Computed values

alpha-cristobalite-like CO2 (space group P41212), (100) surface, 8.2 Å film; HSE06@PBE; E_vac − E_VBM: 10.8 eV
vacancy-ordered double perovskite Cs₂SnI₆ (1 1 1), 13.3 Å thick; PBEsol+D3(BJ); E_vac − E_VBM: 5.6 eV [experimental value: Cs2SnI6 (Fm-3m): ionisation energy 5.92 eV (approximate value, X-ray photoelectron spectroscopy)]
PbF₂ (0 0 1) (space group P4₁2₁2, #92), 10.0 Å thick; r²SCAN+D3(BJ); E_vac − E_VBM: 6.6 eV
wurtzite ZnO (101̄0), 11.2 Å thick; DFT-PBE; E_vac − E_VBM: 5.8 eV [experimental value: ionisation energy 7.82 eV ((10-10) face)]
α-CsReO₄ (0 0 1) (space group I4₁/amd, #141), 7.3 Å thick; DFT-PBEsol; E_vac − E_VBM: 7.4 eV
WMoS₂Se₂ (space group Cm, #8), 2D sheet, 2 monolayers; HSE06@PBE (remark: doubtful); E_vac − E_VBM: 4.6 eV
HgZnTe₂ (112̄0) (space group R3m, #160), 11.1 Å thick; DFT-PBEsol; E_vac − E_VBM: 5.0 eV
PbBr₂ (space group Cmce, #64), 2D sheet, 1-layer slab; r²SCAN+rVV10; E_vac − E_VBM: 7.3 eV
zinc blende GaBi (1 1 0) (space group F4̄3m, #216), 9.0 Å thick; r²SCAN+rVV10; E_vac − E_VBM: 4.2 eV
MgZnO2 (space group R-3m), (11-20) surface, 4.5 Å film; DFT-PBEsol; E_vac − E_VBM: 4.3 eV
YSc4N5 (space group C2/m), (100) surface, 14.1 Å film; DFT-PBE; E_vac − E_VBM: 3.8 eV
Sb4Se3Te3 (space group C2/m), (010) surface, 4.1 Å film; DFT (LDA); E_vac − E_VBM: 4.8 eV
BiTeI (space group P3m1), sheet, 1 layer; PBE+D3(BJ) (remark: doubtful); E_vac − E_VBM: 5.5 eV
In₃NPAs (112̄0) (space group P3m1, #156), 7.9 Å thick; DFT (LDA); E_vac − E_VBM: 5.3 eV
orthorhombic LaScO3 (space group Pnma), (001) surface, 8.5 Å film; r²SCAN+D3(BJ)-ATM; E_vac − E_VBM: 5.9 eV
LiCuS (space group P63/mmc), (11-20) surface, 5.8 Å film; B3LYP; E_vac − E_VBM: 6.2 eV
HfVO₄, slab model of the (110) surface, ~7 Å thick ({100} of the parent tetragonal lattice); DFT-PBE; E_vac − E_VBM: 4.7 eV
GaAlNAs (112̄0) (space group P3m1, #156), 3.6 Å thick; DFT-PBEsol; E_vac − E_VBM: 5.5 eV
CaGaGeH (112̄0) (space group P3m1, #156), 8.3 Å thick; DFT-PBE; E_vac − E_VBM: 4.1 eV
Ga₂SeS (space group P6₃mc, #186), 2D sheet, 2 monolayers; r²SCAN+rVV10 (remark: doubtful); E_vac − E_VBM: 5.8 eV
InAlSb2 (space group P3m1), (11-20) surface, 4.5 Å film; optB88-vdW; E_vac − E_VBM: 5.3 eV
C (101̄1) (space group R3̄, #148), 4.0-Å-thick slab passivated with hydrogen; HSE06@PBE; E_vac − E_VBM: 5.3 eV
TiSiC₂ (112̄0) (space group P3m1, #156), 6.4 Å thick; DFT-PBE; E_vac − E_VBM: 4.5 eV
InAlO₃ (1 0 0) (space group C2/m, #12), 18.9 Å thick; WC; E_vac − E_VBM: 6.7 eV